Simulation summary

With HSE06, we obtain for ZnCN2 (No. 166) a computed smallest direct gap of 4.749 eV and a median optical transition energy E_med of 8.524 eV.

Calculations on Pt3SSe5 (No. 157) (+1.5% strain along the [11-20] axis, no transverse cell relaxation) with r2SCAN+D3(BJ) yield a mean nearest-neighbour (NN) spacing of 2.471 Å, a minimum first-shell distance around S of 2.418 Å and a longest S–neighbour distance in the first coordination sphere of 2.428 Å.

With CHGNet 0.3.0+D3(BJ) (machine-learned potential), we obtain for C5H10CdN4O4S2 (P212121) (at 2 GPa) a lowest zone-centre optic mode frequency (negative when imaginary) of 25.91 1/cm.

Calculations on HfZrTaS6 (R3) with HSE06+D3(BJ) yield a computed band gap of 0.00 eV.

With SCAN, we obtain for C15 TiCo2 an electronic density of states near the Fermi level (within about 0.2 eV) of 1.334 states/eV per atom.

With MACE-MPA-0 (machine-learned potential), we obtain for Co4PtNi3 (No. 12) (under biaxial strain of -2.25% in the (100) plane) an E_strained − E_unstrained of 18.93 meV atom⁻¹ and an average in-plane stress (tensile positive) of -12.24 GPa.

Calculations on CoPd3 (No. 129) with r2SCAN yield an average volume per atom of 14.0 Å^3/atom.

With r2SCAN, we obtain for FeCuSi (No. 63) a ΔEf of -0.03 eV atom⁻¹.

With MACE-MPA-0 (machine-learned potential), we obtain for WNi3 (No. 11) (remark: without LO-TO splitting) a highest Γ-point phonon frequency of 251 1/cm.

Calculations on Rh2Pd7 (No. 69) with HISS (remark: doubtful) yield a net magnetic moment μ of 0.69 Bohr magnetons per atom.

With mBEEF, we obtain for Ba2CuFeO3S (No. 129) (biaxially strained by -3.6% in the (100) plane, cell otherwise fixed) a net magnetic moment μ of 0.61 Bohr magnetons per atom.

With rVV10, we obtain for Fe7Ni2 (No. 164) (under biaxial strain of +3.6% in the (0001) plane) an electronic density of states near the Fermi level (within about 0.2 eV) of 1.108 states/eV per atom, a DOS spin polarization near EF of -66.72 %, a largest atomic spin magnetic moment of 2.757 Bohr magnetons, a magnetocrystalline anisotropy K per atom (K > 0 for an easy axis) of -0.032 meV atom⁻¹, a magnetocrystalline anisotropy energy density (positive for an easy axis) of -0.414 MJ/m³ and an orbital magnetic moment μL of the most magnetic species of 0.062 Bohr magnetons.

With SevenNet-0 (machine-learned potential), we obtain for NbCo2Pt (No. 123) a GH of 52.15 GPa, a Hill Young's modulus EH of 143.7 GPa, a c11 of 310.7 GPa, a c12 of 217.2 GPa, a c13 of 142.0 GPa and a c33 of 213.2 GPa.

Calculations on BaAu2AlSn (No. 129) with TM yield a ΔEf of -0.56 eV atom⁻¹.

With PBEsol, we obtain for Ba2Mn3O5 (No. 71) an electronic density of states near the Fermi level (within about 0.2 eV) of 0.244 states/eV per atom, a DOS spin polarization near EF of 2.28 % and a largest atomic spin magnetic moment of 4.189 Bohr magnetons.

With r2SCAN, we obtain for RhAs (Pnma) (-0.8% uniaxial strain along [001]) an average volume per atom of 15.6 Å^3/atom. Experimentally, unstrained RhAs (Pnma) has a volume of 15.09 Å³/atom (diffraction).

With PBEsol, we obtain for ScNb3C2P2 (No. 156) (uniaxial [1-100] strain of +1%) an average volume per atom of 13.7 Å^3/atom.

Calculations on Sr4As2ClBr (P-1) with r2SCAN yield a ΔEf of -1.89 eV atom⁻¹.

Calculations on Fe6InSb (No. 123) with HSE06 yield an electronic density of states near the Fermi level (within about 0.2 eV) of 0.306 states/eV per atom, a DOS spin polarization near EF of -22.61 % and a largest atomic spin magnetic moment of 3.046 Bohr magnetons.

With HSE06, we obtain for In5Ga3As8 (C2/m) an average volume per atom of 21.4 Å^3/atom.

With PBEsol+D3, we obtain for O2ClF (No. 9) (remark: doubtful) an electron effective mass m* of 3.11 m_0.

With PBEsol, we obtain for Cu2NiSn (No. 123) (uniaxial [110] strain of -3%) a lowest zone-centre optic mode frequency (negative when imaginary) of 119.7 1/cm.

With HSE06, we obtain for Ba2CaMgCd2N2As2 (No. 8) a ΔEf of -0.61 eV atom⁻¹.

Calculations on Ca2Ag2GaSn3 (No. 8) (at a pressure of 0.5 GPa) with vdW-DF-cx yield an electronic density of states near the Fermi level (within about 0.2 eV) of 0.391 states/eV per atom.

With r2SCAN, we obtain for hcp Cu (No. 194) a polycrystalline longitudinal elastic wave velocity vl of 5.080 km s⁻¹, a transverse acoustic velocity vT in polycrystalline form of 2.485 km s⁻¹ and a Debye temperature from elastic constants of 368.3 K. Experimentally, Cu (3-layer polytype, Fm-3m) has a Debye temperature of 315 K (calorimetric, Debye curve fitted where Cm = half of 3R). Experimentally, Cu (Fm-3m) has a longitudinal speed of sound of 5 km/s (298 K) and a transverse speed of sound of 2.25 km/s (torsion wave in bar).

With LDA, we obtain for C4Te6 (No. 14) (at a pressure of 8 GPa) a computed band gap of 0.00 eV.

Calculations on Ba3Ti2O7 (No. 44) with HSE06 (remark: doubtful: it includes the strain energy of another functional's geometry) yield a ΔEf of -3.20 eV atom⁻¹.

With r2SCAN, we obtain for In3B2Sb5 (No. 119) a density ρ of 5.861 g cm⁻³, a mean nearest-neighbour (NN) spacing of 2.591 Å, a cell parameter a of 4.209 Å, a unit-cell parameter c of 31.18 Å and an average distance from the In site to its 4 nearest neighbors of 2.770 Å.

Calculations on In2PbC (No. 194) (fixed In2SnC cell) with LDA yield an electronic density of states near the Fermi level (within about 0.2 eV) of 0.244 states/eV per atom.

With LDA+SOC, we obtain for MgRh2CoC (No. 123) an electronic density of states near the Fermi level (within about 0.2 eV) of 0.849 states/eV per atom, a largest atomic spin magnetic moment of 0.271 Bohr magnetons and a maximum absolute local orbital moment of 0.030 Bohr magnetons.

Calculations on Mo4Co3Ir (Pmm2) with PET-OMat-S (machine-learned potential) yield a lowest zone-centre optic mode frequency (negative when imaginary) of 58.87 1/cm.

With PBEsol, we obtain for Mg2PtO4 (No. 65) a lowest zone-centre optic mode frequency (negative when imaginary) of 153.5 1/cm, a ⟨ε∞⟩ of 4.338 and a long-wavelength index of refraction (isotropic average) of 2.083.